Calculated properties

Li2O (lithium oxide) [Fm-3m, No. 225] | PBE+D3(BJ) | calculated band-gap energy: 5.02 eV [experiment: band gap 8.0 eV]
rocksalt scandium antimonide (001) [Fm-3m, No. 225], 17.6 Å thick | PBE+rVV10L | calculated band-gap energy: 0.00 eV
hexagonal diamond silicon [P6_3/mmc, No. 194] | PBE0@PBE | calculated band-gap energy: 1.54 eV [experiment: band gap 1.2 eV (4-layer polytype, optical transmission)]
AlSb (aluminum antimonide) | DFT (PBE) | calculated band-gap energy: 1.24 eV [experiment: band gap 1.6 eV (sphalerite, 298 K)]
Sn4TeS3Se4 [P3m1], sheet, 1 layer | r2SCAN+D3(BJ) | calculated band-gap energy: 1.01 eV
α-CsCl [Pm-3m] | HSE06@PBE | calculated band-gap energy: 6.64 eV [experiment: band gap 8.1 eV]
Nb [Im-3m], (001) surface, 14.7 Å film | DFT (PBEsol) | calculated band-gap energy: 0.00 eV [experiment: bulk Nb (Im-3m): band gap 0 eV (a metal, no gap)]
titanium palladium silicide TiPdSi2 [Pmn2_1, No. 31], (010) slab, 11.4 Å thick | r2SCAN meta-GGA | calculated band-gap energy: 0.00 eV
CsGaSe3 [P21/c] | HSE06@PBE | calculated band-gap energy: 2.63 eV [experiment: optical gap 2.17 eV (at an unstated temperature, by diffuse reflectance, on a powder)]
tungsten ruthenium oxide WRuO4 [P-42_1m, No. 113] | DFT (PBEsol) (remark: doubtful: the gap is so narrow that the bands may be crossed or inverted) | calculated band-gap energy: 0.06 eV
Ru-Pt-Ni compound Ru2PtNi [P4mm, No. 99], (110) slab, 9.5 Å thick | DFT (PBE) | calculated band-gap energy: 0.00 eV
SrBr2 [Pnma] | HSE06@PBE | calculated band-gap energy: 5.51 eV
LaAg2In [Fm-3m] | r2SCAN meta-GGA | calculated band-gap energy: 0.00 eV
calcium magnesium sulfide CaMgS2 [R-3m, No. 166], (11-20) slab, 7.7 Å thick | HSE06@PBE | calculated band-gap energy: 3.31 eV
ordered Hf0.5Ti0.5O2 [P2/c, No. 13] | HSEsol | calculated band-gap energy: 4.43 eV [experiment: Hf0.5Ti0.5O2 (orthorhombic, Pbcn): optical gap 3.42 eV (film, annealed, indirect allowed transition, XPS Hf:Ti 0.38:0.62, optical absorption)]
Si5Ge2C [P-42m, No. 111] | DFT-LDA | calculated band-gap energy: 0.00 eV
SnSi5Ge10 [Imm2] | DFT (PBE) | calculated band-gap energy: 0.00 eV
clausthalite (lead selenide) | DFT-LDA | calculated band-gap energy: 0.00 eV [experiment: band gap 0.28 eV (cubic)]
Sc2In [P63/mmc], (11-20) surface, 5.1 Å film | DFT (PBEsol) | calculated band-gap energy: 0.00 eV
MoSi2-type Au2Al [I4/mmm], (110) surface, 11.7 Å film | DFT (PBE) | calculated band-gap energy: 0.00 eV [experiment: bulk Au2Al (phase not stated): band gap 0 eV (metallic, no gap)]
trirutile magnesium antimonate (100), 7.1 Å thick | DFT-LDA | calculated band-gap energy: 1.83 eV [experiment: bulk MgSb2O6 (P42/mnm): optical gap 4.05 eV (the middle of three measurements from 3.86 to 4.3 eV, at an unstated temperature)]
LaYO3 (lanthanum yttrium oxide), (010) film, about 8 Å thick, orientation given in the ordered crystal's axes, with scandium in place of the outermost lanthanum | WC | calculated band-gap energy: 3.05 eV
WSSe [Cm, No. 8] | HSE06@PBE | calculated band-gap energy: 1.33 eV [experiment: WSSe (P3m1): optical gap 1.9 eV (film, 1 layer, 0 K, photoluminescence)]
WS3 (tungsten trisulfide) [P4/ncc, No. 130], sheet, 1-layer-thick film | HSE06@PBE | calculated band-gap energy: 1.63 eV
gold germanide AuGe2, (311) film, slab thickness of about 8 Å | vdW-DF-cx | calculated band-gap energy: 0.00 eV
ordered Mg0.6Zn0.4O [Immm, No. 71] | PBE0@PBE | calculated band-gap energy: 4.99 eV
ordered Mg0.5Zn0.5O (110) [P4/mmm, No. 123], 6.4 Å thick | revPBE | calculated band-gap energy: 1.39 eV [experiment: Mg0.5Zn0.5O (alloy, P63mc): band gap 4.5 eV (film)]
Fe4Ni [I4/m] | DFT-LDA | calculated band-gap energy: 0.00 eV
V-Ni compound VNi2, (001) film, slab thickness of about 8 Å | DFT (PBEsol) | calculated band-gap energy: 0.00 eV
Ta2NbVO10 [Pm] | DFT (PBEsol) | calculated band-gap energy: 1.56 eV
cubic BaF2 [Fm-3m], (111) surface, 7.2 Å film | DFT (PBE) | calculated band-gap energy: 6.01 eV [experiment: bulk BaF2 (fluorite, Fm-3m): band gap 10.59 eV (low temperature)]
low quartz (silica), (0001) slab, 11.0 Å thick | r2SCAN meta-GGA | calculated band-gap energy: 4.13 eV [experiment: bulk SiO2 (quartz, P3121): band gap 9.0 eV (approximate)]